DFT results

We ran r²SCAN+D4 on Se2Br (Cm) and found that its lattice energy is 151.6 kJ/mol.

When TaNiP2 (Pnma, orthorhombic) is calculated with r2SCAN meta-GGA, the formation energy is -0.75 eV/atom.

When LiGe2BN4 (Pc, monoclinic) is calculated with DD-r²SCANH with spin-orbit coupling, the excess of the least direct gap over the band gap by DD-r2SCANH is 0.00 eV.

When Sr3Bi2Fe2O9 (I4/mmm) is calculated with r²SCAN+U, the density is 6.62 g/cm³, the energy above competing phases is 107 meV/atom and the states at Fermi level is 0.16 per eV per atom.

When Cr3VS6 (Imm2) is calculated with r2SCAN meta-GGA, the net magnetic moment is 1.10 μB/atom. As measured, V0.25Cr0.75S1.5 (alloy, R-3) has a saturation moment per atom of 0.092 μB (5 K, SQUID).

We ran r2SCAN meta-GGA on PbGeO4 (I41/a, tetragonal) and found that its bulk modulus is 155 GPa.

We ran r2SCAN meta-GGA on LiAgZr2F11 (C2/m, monoclinic) and found that its largest atomic moment is 0.62 μB, its magnetisation is 0.00 T and its lead of parallel spins over the best other order is -7 meV per magnetic atom.

We ran r²SCAN+rVV10 on Cs2LiBr3 (I-4m2) and found that its volume is 33.9 Å³/atom.

We ran r²SCAN+U on NaMn4O8 (P41) and found that its formation energy is -1.93 eV/atom.

When V2InN (P63/mmc, hexagonal) is calculated with r2SCAN meta-GGA, the bulk modulus is 134 GPa.

When NaLiAl2Se4 (Pm, monoclinic) is calculated with HSEsol, the formation energy is -1.17 eV/atom.

When Ba2Cu2CoO2S2 (I4/mmm) is calculated with r2SCAN meta-GGA, the volume is 17.3 Å³/atom.

We ran r2SCAN meta-GGA on La5Au6In7 (Amm2, orthorhombic) and found that its volume is 24.9 Å³/atom.

When K2SnSiTe4 (I-42m, tetragonal) is calculated with HSE06 hybrid DFT, the calculated band gap is 1.00 eV.

When Tl2HgGeTe4 (I-42m, tetragonal) is calculated with r²SCAN+rVV10, the shear modulus is 12.9 GPa and the Young's modulus is 33.5 GPa.

When Sr2NbMoO6 (P21/c, monoclinic) is calculated with HSE06 hybrid DFT, the calculated least direct gap is 1.66 eV and the density is 5.92 g/cm³.

We ran r²SCAN+rVV10 on Cd2PtS4 (Cmmm, orthorhombic) and found that its bulk modulus is 67 GPa.

When K3TaSe6 (C2, monoclinic) is calculated with PET-MAD, harmonic (on a structure that the potential relaxed and DFT didn't), the lowest optical phonon at Γ (negative if imaginary) by a learned potential is 27 cm⁻¹, the highest phonon at Γ without the LO shift by a learned potential is 298 cm⁻¹, the lowest phonon among the waves that double the cell (negative if imaginary) by a learned potential is -16 cm⁻¹, the most imaginary phonon (negative, or 0 if there is none) by a learned potential is -16 cm⁻¹ and the top of the phonon spectrum by a learned potential is 298 cm⁻¹.

When Ca2MnPtSi (Cmcm, orthorhombic) is calculated with r2SCAN meta-GGA, the density is 5.51 g/cm³, the energy above competing phases is 47 meV/atom, the cohesive energy is 4.25 eV/atom and the states at Fermi level is 0.20 per eV per atom.

We ran r²SCAN+rVV10 on Ta3MoSe2 (P4mm, tetragonal) and found that its calculated band gap is 0.00 eV.

We ran r²SCANh on Pb2YF7 (I4, tetragonal) and found that its calculated least direct gap is 5.64 eV, its calculated band gap with spin-orbit coupling is 5.17 eV, its density is 7.31 g/cm³ and its energy above competing phases is 4 meV/atom.

We ran r²SCAN+U on Na2NiIrO4 (P2/m, monoclinic) and found that its formation energy is -1.41 eV/atom.

We ran r²SCAN+U fit to orders on rock-salt MnO (transition: Néel) and found that its mean-field Néel temperature by the fit to orders is 147 K, its Curie-Weiss temperature by the fit to orders is -407 K, its magnon bandwidth by the fit to orders is 26 meV and its magnon speed by the fit to orders is 10.1 km/s. Experiment gives MnO (Fm-3m) a Curie-Weiss temperature of -610 K (fcc).

When Mn2FeO6 (P42/mnm) is calculated with r²SCAN+U (remark: the magnetic order is undecided), the largest atomic moment is 3.37 μB, the magnetisation is 0.27 T and the lead of parallel spins over the best other order is -8.4 meV per magnetic atom.